Calculated properties

In4GaP5 [R3m, rhombohedral] was studied in WC, where its electron effective mass m* equals 0.07 m0. rhombohedral graphite (carbon) [R-3m, rhombohedral] (started as C2/m) was studied in AIREBO (force field) (remark: doubtful: it includes the strain energy of another functional's geometry), where its ΔE relative to R-3m equals 0.02 meV/atom. MnCo4Ni3 [P-4m2, tetragonal] (-1% uniaxial strain along [001]) was studied in DFT (PBE), where its density of electronic states g(E) within roughly 0.2 eV on either side of the Fermi level equals 1.013 states/eV per atom, its spin polarization near the Fermi level equals -49.29 %, its largest local magnetic moment (spin contribution) equals 3.010 Bohr magnetons, its strain energy per atom equals 0.594 meV/atom and its stress along the uniaxial loading direction (positive for tension) equals -1.469 GPa. KAg2BN2 [I4/mmm, tetragonal] was studied in RPBE, where its average volume per atom equals 16.6 Å³/atom. HfTi6C2N5 [R3m, rhombohedral] (-2.4% biaxial strain in the (0001) plane) was studied in DFT (PBEsol), where its lattice strain Δd/d0 of the (0001) planes equals 1.648 %. Ta2Nb3N5 [Cm] (+1% biaxial strain in the (001) plane) was studied in DFT (PBE) (remark: doubtful), where its density of electronic states g(E) within roughly 0.2 eV on either side of the Fermi level equals 0.071 states/eV per atom. Within DFT (PBE), Gd3CSb [Pm-3m, cubic] (+2.25% shear strain between [110] and [001]) is found to have an average nearest-neighbour interatomic distance of 2.664 angstrom, a minimum first-shell distance around Sb of 3.459 angstrom and a longest Sb bond length in the first coordination shell of 3.514 angstrom. SnSiGe2O8 [P-1, triclinic] (-0.5% biaxial strain in the (001) plane) was studied in DFT (PBE), where its direction-averaged hole mass mh (harmonic mean) equals 1.392 m0, its strain energy per atom equals 0.677 meV/atom and its mean in-plane normal stress in the tension-positive convention equals -1.923 GPa. CsCl-type SiRu [Pm-3m] was studied in r2SCAN+SOC (remark: doubtful), where its density of electronic states g(E) within roughly 0.2 eV on either side of the Fermi level equals 0.101 states/eV per atom. As measured, ZrFe2 (Fd-3m) at ambient pressure has a density of 7.69 g/cm³. Within DFT (PBE), C14 Laves phase ZrFe2 (at 4.5 GPa) is found to have a unit-cell edge length a of 4.930 angstrom, a lattice constant c of 8.022 angstrom, a volumetric mass density of 7.984 g/cc, an average nearest-neighbour interatomic distance of 2.593 angstrom and a mean first-shell distance at the Fe site of 2.645 angstrom. VAsCl [Amm2, orthorhombic] (-4.5% biaxial strain in the (100) plane) was studied in vdW-DF, where its density of electronic states g(E) within roughly 0.4 eV on either side of the Fermi level equals 0.568 states/eV per atom and its spin polarization near the Fermi level equals 5.10 %. Al4AsSb3 [Cmmm, orthorhombic] was studied in DFT-LDA, where its average volume per atom equals 20.4 Å³/atom. In experiments on AlSb (F-43m), the highest zone-centre phonon is 319 cm⁻¹ (infrared reststrahlen reflectivity). B3 aluminium antimonide was studied in MACE-MPA-0+D3(BJ) (machine-learned potential) (remark: without LO-TO splitting), where its highest optical phonon frequency at Γ equals 291 cm⁻¹. Within DFT (PBEsol), Li2Sr6SbAsO12 [R-3, rhombohedral] (-0.8% biaxial strain in the (11-20) plane) (remark: doubtful) is found to have a direction-averaged hole mass mh (harmonic mean) of 1.984 m0. Within PBE+D3, Al8C3Sn3 [C2/m, monoclinic] (remark: doubtful: the k-mesh, or the interpolation on it, may be too coarse) is found to have a density of electronic states g(E) within roughly 0.4 eV on either side of the Fermi level of 0.257 states/eV per atom. Within DFT (r2SCAN), Pd3P [Pnma] (+0.8% uniaxial strain along [010]) is found to have a density of electronic states g(E) within roughly 0.4 eV on either side of the Fermi level of 0.362 states/eV per atom, a strain energy per atom of 0.311 meV/atom and a stress along the uniaxial loading direction (positive for tension) of 0.939 GPa. Ba2HfZrO6 [P4/mmm, tetragonal] was studied in hybrid DFT (HSE06), where its computed direct band gap equals 5.059 eV. Ge2ZrTiO6 [Pmm2] was studied in mBJ, where its direction-averaged hole mass mh (harmonic mean) equals 0.930 m0. Within DFT (PBE), a two-dimensional crystal of Nb2CO2 (+1% biaxial strain in its plane) is found to have a density of electronic states g(E) within roughly 0.2 eV on either side of the Fermi level of 0.204 states/eV per atom, a strain energy per atom of 3.841 meV/atom and an avg. in-plane σ2D (tension > 0) of 3.584 N/m. Li6CuCl8 [Fm-3m, cubic] was studied in MACE-MPA-0 (machine-learned potential) (remark: without LO-TO splitting), where its highest optical phonon frequency at Γ equals 351 cm⁻¹. Ga2TeSe [R3m, rhombohedral] (-2.25% biaxial strain in the (0001) plane, other dimensions held) was studied in PBE+D3(BJ), where its strain energy per atom equals 9.757 meV/atom and its mean in-plane normal stress in the tension-positive convention equals -2.540 GPa. As measured, TiN (Fm-3m) has a volume of 9.49 Å³/atom (diffraction). Within DFT (PBE), rock-salt TiN [Fm-3m] is found to have an average volume per atom of 9.6 Å³/atom. Within PET-OMat-S (machine-learned potential), YScInN3 [P-3m1, trigonal] (P-3m1 order with 0% unlike pairs) is found to have a total energy with respect to the P3m1-ordered phase of 1.229 meV/atom. Within DFT (PBEsol), MgZnHg6SeSTe6 [R3m] (+1.5% biaxial strain in the (0001) plane) is found to have a unit-cell edge length a of 9.054 angstrom, a lattice constant c of 21.67 angstrom, a volumetric mass density of 7.027 g/cc, an average nearest-neighbour interatomic distance of 2.651 angstrom, a minimum first-shell distance around S of 2.363 angstrom and a longest S bond length in the first coordination shell of 2.661 angstrom. Within DFT (PBEsol), Ba2PbSnO6 [P4/mmm, tetragonal] (+1% uniaxial strain along [110]) is found to have an average volume per atom of 14.9 Å³/atom. PtNiSi2 [Pmn2_1, orthorhombic] (+2.25% uniaxial strain along [010], other dimensions held) was studied in DFT (PBE), where its density of electronic states g(E) within roughly 0.2 eV on either side of the Fermi level equals 0.302 states/eV per atom, its strain energy per atom equals 5.181 meV/atom and its stress along the uniaxial loading direction (positive for tension) equals 5.276 GPa. A two-dimensional crystal of SbInSe2Te (on the lattice of SbGaSe2Te) was studied in hybrid DFT (HSE06) (remark: doubtful), where its E_vac − E_CBM equals 3.74 eV. Within AM05, W2MoN3 [P3m1, trigonal] (-1% biaxial strain in the (0001) plane) is found to have an average volume per atom of 11.4 Å³/atom. Within WC, TiGeO4 [Pmmm, orthorhombic] (+1% uniaxial strain along [100]) is found to have a direction-averaged hole mass mh (harmonic mean) of 1.827 m0. Within DFT (r2SCAN), trigonal BaSi2 [P-3m1] (at 1 GPa) is found to have a density of electronic states g(E) within roughly 0.2 eV on either side of the Fermi level of 0.344 states/eV per atom. When V3B4 (Immm) is measured, a = 2.986, b = 3.03, c = 13.18 Å (diffraction, on the paper's own axes). When unstrained V3B4 (D7b, orthorhombic, Immm) is measured, the density is 5.44 g/cm³ (calculated from the unit cell). Within DFT (r2SCAN), V3B4 [Immm, orthorhombic] (-1% biaxial strain in the (010) plane) is found to have a unit-cell edge length a of 2.940 angstrom, a lattice constant b of 3.046 angstrom, a lattice constant c of 13.03 angstrom, a volumetric mass density of 5.580 g/cc, an average nearest-neighbour interatomic distance of 1.940 angstrom and a minimum first-shell distance around B of 1.710 angstrom. SrCaAsI [Pmm2] was studied in DFT (PBEsol), where its computed band gap equals 0.63 eV.